Calculated properties

| crystal | space group | theory | result | measured |
|---|---|---|---|---|
| Pd4Au5Zn2 | P2/m | r²SCAN | spectral reflectance R(λ) at 450 nm 53 %; spectral reflectance R(λ) at 550 nm 57 %; spectral reflectance R(λ) at 633 nm 59 %; spectral reflectance R(λ) at 650 nm 59 % | - |
| TlCmTe2 | R-3m | r2SCAN+rVV10 | volume 35 Å³/atom | - |
| Mg<sub>3</sub>AuIn | Pm-3m, no. 221 | r²SCAN | CIELAB lightness 90; CIELAB a* 3; CIE b* 3; metric chroma C*<sub>ab</sub> 4 | - |
| LaPdGa<sub>3</sub> | I4mm, no. 107 | r²SCAN | mean Bader charge on lanthanum atoms 1.53 e; mean Bader charge on palladium atoms -1.08 e; mean Bader charge on gallium atoms -0.15 e | - |
| C5H10Cl3MoO2 | P-1 | r2SCAN+rVV10 | volume 12 Å³/atom | volume 12.16 Å³/atom (100 K, diffraction) |
| TlCaUCl<sub>6</sub> | P-31c, no. 163 | r2SCAN+U | absolute value of the spin moment μ<sub>S</sub> at the U site (SOC included) 2.61 Bohr magnetons; net μ<sub>spin</sub> (SOC) 2.90 μB per formula unit | - |
| C8H7N3O3 | Cc | HSE06 | calculated VBM–CBM gap 2.7 eV | - |
| Cs<sub>3</sub>Rb<sub>3</sub>SrI<sub>8</sub> | R-3m, no. 166 | r2SCAN+rVV10 | enthalpy of formation -1.8 eV per atom | - |
| Cs<sub>6</sub>CdF<sub>8</sub> | R-3, no. 148 | r²SCAN | effective mass of conduction electrons within the a–b plane 0.51 m_e; electron effective mass along c 0.57 m_e | - |
| Ca3Mg2Cu | Cmcm | r²SCAN | volume 29 Å³/atom | - |
| C<sub>12</sub>H<sub>12</sub>CuN<sub>2</sub>O<sub>7</sub>S | P-1, no. 2 | r2SCAN+rVV10 | Cu-site V<sub>zz</sub> -12.2 ×10²¹ V/m²; EFG asymmetry parameter η at the Cu site 0.14; Cu quadrupolar coupling magnitude 65.1 MHz; highest NQR transition frequency for Cu 32.6 MHz; S-site V<sub>zz</sub> -1.48 ×10²¹ V/m²; EFG asymmetry parameter η at the S site 0.80 | - |
| C<sub>18</sub>H<sub>16</sub>BrNO<sub>4</sub> | P2<sub>1</sub>, no. 4 | r2SCAN+rVV10 | Br quadrupolar coupling magnitude 582 MHz; highest NQR transition frequency for Br 291 MHz | - |
| Y2Cu2O2TeS | P4mm | r2SCAN shifted to the HSE06 gap | calculated excess of the optical onset over the energy gap 0.34 eV; direct absorption edge (α = 10 μm⁻¹) 3.40 eV; 589 nm absorption coefficient due to k-conserving transitions 0.71 per μm; ideal solar cell efficiency for a 0.5 μm thick absorber with direct absorption only 16.2 % | - |
| SrV<sub>2</sub>O<sub>6</sub> | C2/c, no. 15 | r²SCAN | CBM effective mass 3.40 m_e | - |
| K<sub>2</sub>SbCl<sub>5</sub> | P2<sub>1</sub>/c, no. 14 | r2SCAN+rVV10 | C46 -0.7 GPa | - |
| Cu<sub>2</sub>InGaS<sub>4</sub> | I-4, no. 82 | r²SCAN | modulus of rigidity 32.3 GPa; Young modulus 85.2 GPa; Poisson ratio (ν) 0.32; density 4.59 g cm⁻³; bulk modulus (K) 79.1 GPa; universal anisotropy index A^U 0.90 | - |